| Compound | Space group | System | experiment | Functional | Remark | Result |
|---|---|---|---|---|---|---|
| ordered W0.75Mo1.25Ta | Imm2 | - | - | DFT (PBEsol) | - | incompressibility 268 GPa |
| SrGeP2O8 | C2/m | - | - | DFT (PBEsol) | - | calculated smallest direct gap 4.449 eV |
| Au1 Ni2 Pt1 Si2 | P3m1 | - | - | HSEsol | - | DOS near E_F (about ±0.2 eV) 0.290 states/eV per atom |
| Ca1 Cu1 F6 | R-3 | +0.8% biaxial strain in the (0001) plane | - | r2SCAN meta-GGA | - | cell volume per atom 13 Å³ per atom |
| ScGaCO | R-3m | - | - | SevenNet-l3i5+D3(BJ) (machine-learned potential) | without LO-TO splitting | highest-frequency Γ mode without LO–TO splitting 625 cm^-1 |
| Si5CGe4 | I-4m2 | at 6 GPa | - | MACE-MPA-0 (machine-learned potential) | - | cell volume per atom 18 Å³ per atom |
| Ge1 Ru1 | Pm-3m | - | Ge1 Ru1 (B20 cubic, P213): band gap = 0.15 eV (ceramic, electrical resistivity) | HSEsol | - | calculated bandgap energy 0.0 eV |
| In4P3Sb | Amm2 | - | - | GFN1-xTB (tight binding) | - | cell volume per atom 28 Å³ per atom |
| Al3 As1 In3 N5 | P3m1 | - | - | r2SCAN meta-GGA | - | cell volume per atom 15 Å³ per atom |
| Au7 Rh1 Ti4 | C2/m | - | - | DFT (PBEsol) | - | DOS near E_F (about ±0.4 eV) 1.013 states/eV per atom; spin polarization ratio near the Fermi energy 15.28 %; G_VRH 45.55 GPa; isotropic Young's modulus in the Voigt–Reuss–Hill (VRH) scheme 125.4 GPa; maximum phonon frequency at Γ (simulation cell) 239.5 cm^-1; highest spin magnetic moment among all atomic sites 0.772 μ_B |
| delta-NbNi3 | - | -1.6% biaxial strain in the (010) plane | - | r2SCAN meta-GGA | without LO-TO splitting | highest-frequency Γ mode without LO–TO splitting 284 cm^-1 |
| Nb1 V1 W1 | P-3m1 | +5.4% shear strain between [0001] and [1-100] | - | HISS | doubtful: it relaxed to a cell whose proportions differ from the given one's by over 8% | DOS near E_F (about ±0.2 eV) 0.733 states/eV per atom; strain-induced change in total energy 10.20 meV/atom; shear stress τ 4.157 GPa |
| L12 Ni3Fe | Pm-3m | - | ordered moment = 2.97 μB (Cu3Au type, for Fe, ordered, neutron diffraction) | DFT-LDA | - | DOS near E_F (about ±0.2 eV) 0.760 states/eV per atom; average electron speed at the Fermi level 2.873 10⁵ m/s; spin polarization ratio near the Fermi energy -58.44 %; highest spin magnetic moment among all atomic sites 2.795 μ_B |
| Ge1 Si2 | Imma | - | - | PET-OMat-S (machine-learned potential) | - | cell volume per atom 21 Å³ per atom |
| Ga2NP | Pmc21 | - | - | M06-HF | - | calculated bandgap energy 6.2 eV |
| Al3 B1 N3 Sb1 | P3m1 | - | - | OFR2 | - | DOS near E_F (about ±0.2 eV) 0.126 states/eV per atom |
| Cu2CdGeSeS3 | P1 | - | - | PET-OMat-S (machine-learned potential) | - | incompressibility 64 GPa |
| Li2PtIn | F-43m | - | - | BEEF-vdW | - | ΔE_f -0.5 eV atom⁻¹ |
| Mo1 Ru1 Ti2 | Fm-3m | - | - | DFT-LDA | - | DOS near E_F (about ±0.2 eV) 0.912 states/eV per atom; average electron speed at the Fermi level 5.022 10⁵ m/s; G_VRH 77.90 GPa; isotropic Young's modulus in the Voigt–Reuss–Hill (VRH) scheme 209.4 GPa; elastic stiffness coefficient c11 372.5 GPa; elastic stiffness coefficient c12 149.0 GPa |
| ordered Na1.5Li0.5SrO2 | Cm | +1% biaxial strain in the (100) plane | - | optB88-vdW | - | calculated smallest direct gap 2.894 eV |
| ordered Ga0.8Al0.2 | C2/m | - | - | r2SCAN meta-GGA | - | softest optical mode frequency at q = 0 (negative if unstable) 70.74 cm^-1 |
| Cs2 In1 Sb1 | Amm2 | - | - | DFT (PBEsol) | doubtful: the gap is so narrow that the bands may be inverted | harmonic average of the effective mass of holes over crystal directions 0.608 m₀ |
| HgZn4SeTe4 | Cm | +1.5% biaxial strain in the (001) plane | - | DSH | - | calculated bandgap energy 1.6 eV |
| Cd1 P1 Pt5 | P4/mmm | on the lattice of MgPt5P | - | r2SCAN meta-GGA | - | softest optical mode frequency at q = 0 (negative if unstable) 64.88 cm^-1 |